Simulation summary

Q: What does EAM (force field) give for Zr₂WTa₃ (space group R-3m) (remark: doubtful: it relaxed to a cell whose proportions differ from the given one's by over 8%)?
A: The average volume per atom is 20 Å3/atom.

Task: estimate the PBEsol result for MoMnIrSi (space group Imm2).
Answer: average volume per atom 13 Å3/atom

Task: estimate the r2SCAN result for LiCdPTe4 (space group I-4).
Answer: average volume per atom 34 Å3/atom

Q: What does MACE-MPA-0 (machine-learned potential) give for HfTi₄Mn (space group C2/m) ((001)-plane biaxial strain: -3.6%)?
A: The average volume per atom is 16 Å3/atom.

Task: estimate the PBEsol result for FrKI₂ (space group R-3m) ((0001)-plane biaxial strain: +3%).
Answer: average volume per atom 51 Å3/atom

Task: estimate the PBEsol result for Sn₂Ge₂SSe₃ (space group R3m) (uniaxial strain ε = -1.5% along [11-20]) (remark: doubtful: it relaxed to a cell whose proportions differ from the given one's by over 8%).
Answer: average volume per atom 23 Å3/atom

Task: estimate the Stillinger-Weber (force field) result for CdHgZn₂Te₂Se₂ (space group Cm).
Answer: average volume per atom 28 Å3/atom

Q: What does MS-PBEl give for HfNbGaC (space group P-3m1)?
A: The average volume per atom is 15 Å3/atom.

Task: estimate the LDA result for SrCaMgGa (space group F-43m).
Answer: average volume per atom 27 Å3/atom

Task: estimate the r2SCAN result for KTaO3 (space group Pm-3m) (-2% uniaxial strain along [111]).
Answer: average volume per atom 13 Å3/atom
Experiment gives unstrained KTaO3 (Pm-3m) a volume of 12.69 Å³/atom (298 K, diffraction).

Q: What does PBEsol give for Cu₂CdGeS₂Se₂ (space group Fmm2)?
A: The average volume per atom is 21 Å3/atom.

Q: What does PBEsol give for In3GaP4 (space group R-3m)?
A: The average volume per atom is 19 Å3/atom.

Q: What does SevenNet-0+D3(BJ) (machine-learned potential) give for LaPbS₂Cl (space group P2₁/m)?
A: The average volume per atom is 33 Å3/atom.

Q: What does PBEsol give for Cs2AgBiCl6 double perovskite (space group Fm-3m) (-0.8% biaxial strain in the (001) plane)?
A: The average volume per atom is 30 Å3/atom.
In experiments on unstrained Cs2AgBiCl6 (Fm-3m), the volume is 31.43 Å³/atom (293 K, diffraction).

Task: estimate the r2SCAN+rVV10 result for ZrTiS₄ (space group P-3m1) ((0001)-plane biaxial strain: -0.75%).
Answer: average volume per atom 21 Å3/atom

Task: estimate the LDA result for SrBaAgBi (space group F-43m).
Answer: average volume per atom 32 Å3/atom

Q: What does HSE06 give for 9R-barium ruthenate (uniaxial strain ε = +1.6% along [0001])?
A: The average volume per atom is 14 Å3/atom.
In experiments on unstrained BaRuO3 (R-3m), the volume is 13.78 Å³/atom (diffraction).

Task: estimate the PET-OMAD-S+D3(BJ) (machine-learned potential) result for vanadia (space group P-1).
Answer: average volume per atom 12 Å3/atom
When V2O5 (Pmmn) is measured, the volume is 12.65 Å³/atom (diffraction).

Q: What does HISS give for Zn₄Ag₃ (space group I4/mmm)?
A: The average volume per atom is 16 Å3/atom.

Task: estimate the HSE06 result for RuCoAl (space group Cmcm) (+1.6% biaxial strain in the (001) plane).
Answer: average volume per atom 14 Å3/atom

Q: What does r2SCAN give for TaNbCo₂Si₂ (space group P-4m2) ((001)-plane biaxial strain: +0.75%)?
A: The average volume per atom is 15 Å3/atom.

Task: estimate the r2SCAN result for Sr₃ZnO₄ (space group Cmmm).
Answer: average volume per atom 16 Å3/atom

Task: estimate the r2SCAN result for α-PbBiVO₅ (pressure: 2.5 GPa).
Answer: average volume per atom 15 Å3/atom

Q: What does SCAN+rVV10 give for aluminium oxide (space group R3m)?
A: The average volume per atom is 9 Å3/atom.
When Al2O3 (R-3c) is measured, the volume is 8.47 Å³/atom (diffraction).

Task: estimate the r2SCAN result for RhCu (space group P4/nmm).
Answer: average volume per atom 13 Å3/atom

Q: What does HISS give for Rh₂PdAl (space group P4/mmm)?
A: The average volume per atom is 14 Å3/atom.

Task: estimate the BEEF-vdW result for alpha-molybdenum ditelluride ((0001)-plane biaxial strain: -2%).
Answer: average volume per atom 26 Å3/atom
Experimentally, unstrained MoTe2 (P63/mmc) has a volume of 24.96 Å³/atom (diffraction).

Task: estimate the r2SCAN+D3(BJ) result for Mo₂Al (space group Cmcm).
Answer: average volume per atom 15 Å3/atom

Task: estimate the r2SCAN result for InAlPSb (space group Pmm2) (pressure: 1 GPa).
Answer: average volume per atom 27 Å3/atom

Task: estimate the HSE06 result for B2 CoFe.
Answer: average volume per atom 12 Å3/atom
Experiment gives it a volume of 11.66 Å³/atom (diffraction).

Q: What does r2SCAN give for LaInAl3 (space group I4mm)?
A: The average volume per atom is 23 Å3/atom.

Q: What does r2SCAN give for tetragonal lanthanum niobate (uniaxial strain ε = +3% along [001])?
A: The average volume per atom is 14 Å3/atom.
Measurements on unstrained LaNbO4 (C2/c) find a volume of 13.95 Å³/atom (diffraction).